First-principles data

According to rev-vdW-DF2, LiBiS in P2₁/m has an energy of formation of -0.78 eV/atom.
According to r2SCAN meta-GGA, Eu₂CN₂Cl₂ in C2/m has an energy of formation of -1.79 eV/atom.
According to WC, CsRbNiBr₅ in Imm2 (remark: doubtful: it includes the strain energy of another functional's geometry) has an energy of formation of -1.28 eV/atom.
According to r2SCAN meta-GGA, ordered Cd₀.₂₅Hg₀.₂₅Zn₀.₅Te in Aem2 (Cm-type order, 62% pairs of dissimilar atoms) has an energy of formation of -0.46 eV/atom.
At the r2SCAN+rVV10 level, NiAg₂Sn₄ in C2/m shows an energy of formation of -0.02 eV/atom.
At the PET-OMat-S (machine-learned potential) level, MnCo₅ in Cmmm shows an energy of formation of 0.05 eV/atom.
According to DFT (PBEsol), CaAg2O4 in I41/a has an energy of formation of -1.09 eV/atom.
At the BEEF-vdW level, RbNa5As2 in P3m1 shows an energy of formation of -0.38 eV/atom.
According to DFT (PBEsol), BeCd₄Se₅ in I4̄ has an energy of formation of -0.60 eV/atom.
According to DFT (PBEsol), Sn₃CdS₄ in P4̄3m has an energy of formation of -0.21 eV/atom.
At the rVV10 level, Ta₂NbW₂Mo₄ in C2/m (remark: doubtful: it includes the strain energy of another functional's geometry) shows an energy of formation of -0.11 eV/atom.
According to rev-vdW-DF2, NaCaTlSi in F4̄3m has an energy of formation of -0.16 eV/atom.
At the r2SCAN meta-GGA level, Pb₃HgZnS₅ in R3m shows an energy of formation of -0.46 eV/atom.
According to RPA@r2SCAN, LiTiRhPb in F4̄3m has an energy of formation of -0.47 eV/atom.
According to DFT (PBEsol), MgMn₄SeTe₄ in R3m has an energy of formation of -0.10 eV/atom.
According to r2SCAN meta-GGA, TiSn₂O₆ in P3̄1m (P3̄1m-type order, 33% pairs of dissimilar atoms) has an energy of formation of -2.30 eV/atom.
At the r2SCAN+SOC level, Y4BSeS2 in Imma (Imma order with 62% unlike pairs) (remark: doubtful: it includes the strain energy of another functional's geometry) shows an energy of formation of -1.77 eV/atom.
At the rVV10 level, C₁₆Cl₈N₂ in P1̄ shows an energy of formation of 0.02 eV/atom.
At the optB88-vdW level, IrBiO₄ in C2/c (remark: doubtful: it includes the strain energy of another functional's geometry) shows an energy of formation of -1.16 eV/atom.
According to MACE-MPA-0 (machine-learned potential), KAlSnPbO₆ in R3 has an energy of formation of -1.81 eV/atom.
In the lab, Al4CO4 (Cmc21) shows a formation enthalpy of -2303 kJ/mol (powder, 298.15 K, vapour pressure measurements). According to DFT (PBEsol), Al₄CO₄ in Cmc2₁ has an energy of formation of -2.33 eV/atom.
At the DFT (PBEsol) level, In₂Al₄N₃P₃ in P3m1 shows an energy of formation of -0.42 eV/atom.
According to DFT (PBEsol), CuBi₂PbO₆ in R3 has an energy of formation of -0.96 eV/atom.
At the rev-vdW-DF2 level, MnPdSeS₃ in Cm shows an energy of formation of -0.46 eV/atom.